Formula, Symmetry, Case, Functional, Remark, Result, experiment
MnWO4 (manganese tungsten oxide), P2/c, -, DFT (LDA), -, spin moment at the Mn site 3.63 μ_B, ordered moment 4.42 μB (for Mn)
Re2O7 (rhenium oxide), P212121, -, "r2SCAN, corrected for spin-orbit coupling", -, theoretical bandgap energy 3.07 eV, -
SmAlO3 perovskite, -, -, PBE0, -, average volume per atom 10.4 Å^3/atom, volume 10.46 Å³/atom (diffraction)
cubic ThO2, -, -, vdW-DF-cx, -, formation energy per atom -4.01 eV per atom, "formation enthalpy -1227.5 kJ/mol, or -4.2407 eV/atom"
B1 PbS, -, -, HSEsol, without LO-TO splitting, highest-frequency Γ mode without LO–TO splitting 59 cm^-1, "highest zone-centre phonon 65.04 cm⁻¹ (300 K, zone-centre TO phonon)"
NaBrO3, P213, -, vdW-DF3-opt2, -, P-wave velocity 4.17 km/s; shear sound velocity 2.40 km/s; Debye characteristic temperature 323 K, "longitudinal speed of sound 3.954 km/s (cubic, single crystal, 298 K, Hill average of single-crystal constants, adiabatic, ultrasonic pulse), transverse speed of sound 2.236 km/s (cubic, single crystal, 300 K, Hill average of single-crystal constants, adiabatic, ultrasonic pulse), Debye temperature 217 K (from elastic constants, BrO3 counted as one unit)"
RbSc(SeO3)2, P63mc, -, DFT (LDA), -, average volume per atom 15.3 Å^3/atom, "volume 16.57 Å³/atom (298 K, diffraction)"
Zn2P2S6, C2/m, -, RPBE, -, formation energy per atom -0.37 eV per atom, -
Li2CdGeS4, Pmn21, on the r2SCAN structure, G₀W₀@r2SCAN, -, theoretical bandgap energy 4.09 eV, band gap 3.1 eV
Sr2CaWO6, P21/c, -, DFT-PBEsol, -, average volume per atom 13.7 Å^3/atom, "volume 13.84 Å³/atom (293 K, diffraction)"
Tl2Hg3Se4, C2/c, -, DFT (LDA), -, average volume per atom 25.6 Å^3/atom, "volume 27.26 Å³/atom (293 K, diffraction)"
AuCl3, P21/c, -, DFT (LDA), -, lattice parameter a 6.133 Å; unit-cell parameter b 10.660 Å; unit-cell parameter c 6.429 Å; β 115.16 deg, "a = 6.57, b = 11.04, c = 6.44 Å (X-ray cell quoted from Acta Cryst. 11, on the paper's own axes)"
RuO2, Pa-3, -, HSE06+D3, -, formation energy per atom -0.94 eV per atom, "RuO2 (P42/mnm): formation enthalpy -72.8 kcal/mol, or -1.05 eV/atom (298 K)"
rocksalt TbN, -, -, r2SCAN+D4, -, lattice parameter a 4.914 Å, a = 4.922 Å (powder)
wittichenite BiCu3S3, -, -, DFT (LDA), it relaxed far from the starting structure; without LO-TO splitting, highest-frequency Γ mode without LO–TO splitting 372 cm^-1, "BiCu3S3 (P212121): highest zone-centre phonon 331 cm⁻¹ (film, Raman)"
huntite-type GdFe3(BO3)4, -, -, BLYP, -, c33 180 GPa; c44 39.3 GPa; c66 59.0 GPa, -
Ba3Gd2P4S16, Pbcn, -, DFT-r2SCAN, -, formation energy per atom -1.38 eV per atom, -
CdCl2-type NiI2, -, -, RPBE, -, theoretical bandgap energy 0.59 eV, optical gap 1.25 eV (charge-transfer gap)
SnNb2O6, C2/c, -, DFT (LDA), -, lattice parameter a 16.947 Å; unit-cell parameter b 4.835 Å; unit-cell parameter c 5.494 Å; β 91.02 deg, "SnNb2O6 (C2/c): a = 17.12 Å (film, 20 nm, X-ray diffraction, on the paper's own axes)"
La-Pd-Bi compound LaPdBi, F-43m, -, DFT-HSE06, -, shear modulus (isotropic average) 37.0 GPa; Young's modulus (isotropic average) 95.5 GPa; isotropic Poisson's ratio 0.290; c11 134 GPa; c12 46.7 GPa; c13 46.7 GPa, "Young's modulus 83 GPa (half-Heusler, polycrystal, spark plasma sintered, PEM)"
alpha-Na3AlF6, -, -, vdW-DF2, -, average volume per atom 12.2 Å^3/atom, volume 11.74 Å³/atom (diffraction)
3R-LaCuO2, -, -, r2SCAN0, without LO-TO splitting, highest-frequency Γ mode without LO–TO splitting 662 cm^-1, "highest zone-centre phonon 652 cm⁻¹ (3-layer polytype, powder, Raman)"
Bi2Ga4O9 (bismuth gallium oxide), Pbam, -, r2SCAN+D4, -, average volume per atom 12.9 Å^3/atom, "volume 11.97 Å³/atom (293 K, diffraction)"
hexagonal Na3Sb, P63/mmc, -, DFT-HSE06, -, formation energy per atom -0.51 eV per atom, formation enthalpy -200 kJ/mol
ZnCr2Se4 (zinc chromium selenide), Fd-3m, -, r2SCAN+D4, -, formation energy per atom -0.89 eV per atom, -
Sr2CuO2Cl2, I4/mmm, -, DFT (LDA), -, formation energy per atom -2.40 eV per atom, -
rutile (TiO2), -, -, DFT-HSE06, -, average volume per atom 10.3 Å^3/atom, volume 10.40 Å³/atom (diffraction)
K2SO4, Pnma, -, SCAN, -, formation energy per atom -2.09 eV per atom, formation enthalpy -1434 kJ/mol (298 K)
B2 PdIn, -, -, r2SCAN+D4, -, P-wave velocity 4.20 km/s; shear sound velocity 1.86 km/s; Debye characteristic temperature 237 K, -
rhombohedral B4C, R-3m, -, DFT-PBEsol, "of the electrons alone, at long wavelengths", refractive index 2.90; birefringence 0.292, "refractive index 3.231 (trigonal, at 589 nm)"
ZnCr2O4 (zinc chromium oxide), Fd-3m, -, HSE06+D3, -, c33 293 GPa; c44 99.1 GPa; c66 99.1 GPa, -
type-I clathrate K4Si23, -, -, DFT-PBE, -, lattice parameter a 10.348 Å, a = 10.3 Å (diffraction)